- Al2SeS (P3m1, trigonal), +4.5% biaxial strain in the (0001) plane: r²SCAN+D3(BJ) average volume per atom 24.7 Å³/atom
- Al2Se3 (R3, rhombohedral), +2.25% biaxial strain in the (0001) plane: r2SCAN average volume per atom 25.9 Å³/atom; vs experiment: unstrained Al2Se3 (Cc): volume = 24.63 Å³/atom (diffraction)
- Hf2Zr3O10 (R-3m, rhombohedral), at 8 GPa: SevenNet-0 (machine-learned potential) average volume per atom 10.8 Å³/atom
- GaAl5PAs5 (P3m1, trigonal), -1.5% biaxial strain in the (0001) plane: GFN1-xTB (tight binding) average volume per atom 17.0 Å³/atom
- CdZn3O4 (Pm, monoclinic), -3% biaxial strain in the (001) plane: PBE average volume per atom 13.1 Å³/atom
- 15R-SiC (R3m): PBE average volume per atom 10.5 Å³/atom; vs experiment: SiC (P3m1): volume = 10.33 Å³/atom (diffraction)
- Sc4InN5 (C2/m, monoclinic), +2% uniaxial strain along [100]: PET-OMat-S (machine-learned potential) average volume per atom 12.0 Å³/atom
- IrCoAl2 (P4/mmm, tetragonal), -1% uniaxial strain along [110]: PBEsol average volume per atom 12.3 Å³/atom
- HfNbO4 (P-4m2, tetragonal), at 10 GPa: PBEsol average volume per atom 10.1 Å³/atom
- ZrTa2Nb3N6 (Cm, monoclinic), -0.75% uniaxial strain along [001]: PBEsol average volume per atom 10.6 Å³/atom
- bcc Sb: rSCAN average volume per atom 26.9 Å³/atom; vs experiment: Sb (R-3m): volume = 30.20 Å³/atom (diffraction)
- SrPtSb (P-6m2, hexagonal): PBE average volume per atom 27.7 Å³/atom
- NaAg3Al (P6/mmm): PBE average volume per atom 19.9 Å³/atom
- PbGe (P3m1, trigonal): r²SCAN+rVV10 average volume per atom 27.2 Å³/atom
- Sr2Ca2As2O (Cmm2, orthorhombic), -2% biaxial strain in the (100) plane: PET-OMAD-S (machine-learned potential) average volume per atom 23.7 Å³/atom
- AuBe5-type LuCu5: PBEsol average volume per atom 13.6 Å³/atom